Experimentally, BaSn3 (P63/mmc) has a resistivity of 200 μΩ cm (single crystal, 300 K, four-probe). DFT (PBEsol) gives BaSn3 [P6_3/mmc] an electrical resistivity at 300 K of 31.4 μΩ·cm.

r2SCAN meta-GGA predicts that Y2PBr2 [P-3m1] has an electrical resistivity at 300 K of 32.3 μΩ·cm.

In the lab, MoAs2 (C2/m) shows a resistivity of 190 μΩ cm (monoclinic, single crystal, 300 K, four-point ac resistivity). DFT (PBEsol) predicts that MoAs2 [C2/m] has an electrical resistivity at 300 K of 51.7 μΩ·cm.

DFT (PBEsol) gives La2IrI [R-3m] an electrical resistivity at 300 K of 39.3 μΩ·cm.

r2SCAN meta-GGA predicts that Ni3Be2Si2 [R-3m] has an electrical resistivity at 300 K of 7.3 μΩ·cm.

DFT (PBEsol) predicts that LaYBi2 [R-3m] has an electrical resistivity at 300 K of 27.4 μΩ·cm.

DFT (PBEsol) predicts that K2Cd2SnP [P4mm] has an electrical resistivity at 300 K of 33.2 μΩ·cm.

r2SCAN meta-GGA predicts that TcRh3 [R-3m] has an electrical resistivity at 300 K of 12.2 μΩ·cm.

DFT (PBEsol) gives LiAu3 [I4/mmm] an electrical resistivity at 300 K of 5.0 μΩ·cm.

r2SCAN meta-GGA gives 1H-CaAlSi [P-6m2] an electrical resistivity at 300 K of 47.0 μΩ·cm.

DFT (PBEsol) gives SrPd2Ag3 [Cmmm] an electrical resistivity at 300 K of 7.4 μΩ·cm.

r2SCAN meta-GGA predicts that KNb4O6 [P4/mmm] has an electrical resistivity at 300 K of 54.8 μΩ·cm.

r2SCAN meta-GGA gives Li2PtIn [F-43m] an electrical resistivity at 300 K of 8.9 μΩ·cm.

r2SCAN meta-GGA predicts that LiPtCu6 [P4/mmm] has an electrical resistivity at 300 K of 4.0 μΩ·cm.

r2SCAN meta-GGA predicts that Li3Ca4RhN4 [Cmmm] has an electrical resistivity at 300 K of 12.3 μΩ·cm.

DFT (PBEsol) gives LiMg2Ga [Fm-3m] an electrical resistivity at 300 K of 25.0 μΩ·cm.